First-principles data

CaZn3Ga (I4mm), Li substituting for Ga, 1 in 5 | SOGGA | density of states within about 0.4 eV of the Fermi level 0.432 states/eV per atom
Sr2IrO3 (Immm), (100) surface, 7.3 Å film | HSEsol (remark: doubtful: it includes the strain energy of another functional's geometry) | surface energy 1.18 J/m2
cubic radium telluride (Fm-3m), (110) surface plane, slab thickness = 12.6 Å | r2SCAN meta-GGA | surface energy 0.54 J/m2
orthorhombic ruthenium diboride, Sn incorporated on the Ru sublattice, substitution level 1/8 | LAK | density of states within about 0.4 eV of the Fermi level 0.291 states/eV per atom
cubic silicon (Ia-3), substitutional Ru dopant, substitution level 1/64 | r2SCAN meta-GGA | lattice constant a 6.632 Å | mean distance from the doped site to its 4 nearest neighbours 2.340 Å | change in volume per atom -0.665 %
monoclinic SnPb5S2Te4 (Pm), neutral S-on-Te antisite defect (site 1 of 4), supercell size: 24 atoms | DD-RSH-CAM | calculated widest gap near the Fermi level 0.624 eV | calculated gap between filled and empty levels 0.624 eV
orthorhombic digallium pentatelluride (Cmc2_1), sheet, 1L | r2SCAN+D3(BJ) | calculated band gap 1.14 eV [expt.: Ga2Te5 (I4/m): smallest direct gap = 1.36 eV (film, optical absorption corrected for scattering)]
AgAuNi6In2 (Cm) | SevenNet-0 (machine-learned potential) | formation energy 0.02 eV/atom
tetragonal RuMnTa2 (P4/mmm), (110) surface plane, slab thickness = 8.7 Å | optPBE-vdW | work function 4.74 eV
tetragonal SiGe (P-4m2), Sn incorporated on the Ge sublattice (next to 2 Ge and 2 Si), substitution level 1/32 | AM05 (remark: doubtful: it includes the strain energy of another functional's geometry) | substitution energy 0.42 eV
orthorhombic Ir5Sc6Mg (Immm), (001) surface plane, slab thickness = 20.6 Å | r2SCAN+SOC | density of states within about 0.2 eV of the Fermi level 0.497 states/eV per atom
rhombohedral PtBa2Si (R3m), neutral Pt vacancy, 28-atom simulation cell, with respect to the elemental phases | r2SCAN meta-GGA | formation energy 2.43 eV